DFT results

## TiSnSe4, free-standing 2D crystal, biaxial in-plane strain ε = +1.6%
PBE results
remark: doubtful
near-Fermi-level density of states (DOS, window half-width ≈ 0.2 eV): 0.210 states/eV per atom

## BaSrTiZrO6 (space group Pmmm), on the lattice of BaSrHfZrO6
PBEsol results
average nearest-neighbor distance: 2.210 angstrom
mean bond length between the Ti site and its 6 nearest neighbours: 2.029 angstrom

## MnFe2Pd3 (space group #123), +1.5% [001]/[100] shear strain
WC results
magnetic moment: 1.83 Bohr magnetons per atom

## Sc2Pt8GaSb (space group R3m), at 6 GPa
PBEsol results
ΔV/V: -3.389 %

## Al3PAs2 (space group #156), uniaxially strained by -3% along [11-20]
MS2 results
theoretical Eg (direct): 2.372 eV

## CdPbTe2 (space group P3m1)
WC results
remark: doubtful: it includes the strain energy of another functional's geometry
formation energy from the elements: -0.22 eV atom⁻¹

## GaAlN2 (space group #156), uniaxially strained by -1.5% along [0001]
PBE results
mean strain normal to the load axis: 0.294 %

## CaMgSi (calcium magnesium silicide) (space group #62), uniaxially strained by +0.8% along [001]
PBE results
theoretical band-gap energy: 0.00 eV
measured: unstrained CaMgSi (Pnma): band gap 0.26 eV (photoemission)

## RuNiGe2 (space group #31), (010) in-plane biaxial strain of -1%
r2SCAN results
unit-cell edge length a: 3.134 angstrom
lattice parameter b: 5.642 angstrom
c: 6.308 angstrom
mass per unit volume: 9.082 g/cm^3
average nearest-neighbor distance: 2.397 angstrom
shortest Ni–neighbor distance in the first coordination shell: 2.407 angstrom

## α-tantalum hemicarbide (space group #164)
PBE results
near-Fermi-level density of states (DOS, window half-width ≈ 0.2 eV): 0.235 states/eV per atom
average electron speed at the Fermi level: 4.496 10⁵ m/s

## fcc nickel, opposite spins on successive (111) layers
PBEsol results
maximum local spin moment: 0.205 Bohr magnetons
total energy relative to the FM-initialised calculation: 51.01 meV per Ni atom
measured: Ni (fcc, Fm-3m): ordered moment 0.6 μB (for Ni, 0 K, neutron diffraction)

## Cd2Ta2O7 (space group Fd-3m)
WC results
atomic volume: 12.7 Å^3/atom
measured: volume 12.71 Å³/atom (diffraction)

## BaSrTi2O6 (BST50) (space group #25), uniaxially strained by +0.75% along [100]
vdW-DF-cx results
atomic volume: 12.4 Å^3/atom

## ErNb (space group #187)
PBEsol results
atomic volume: 21.3 Å^3/atom

## beta-Sn (space group I41/amd), at 3 GPa
PBE results
near-Fermi-level density of states (DOS, window half-width ≈ 0.2 eV): 0.438 states/eV per atom
average electron speed at the Fermi level: 13.38 10⁵ m/s
direction-averaged Drude plasma frequency: 9.537 eV
bare in-plane plasma frequency ωp,ab: 9.775 eV
Drude ħω_p (c-axis component): 9.043 eV
orientationally averaged ρλ figure of merit: 8.028 10⁻¹⁶ Ω m²

## CrH2 (space group Fm-3m), on the lattice of VH2
PBE results
remark: doubtful
magnetic moment: 0.38 Bohr magnetons per atom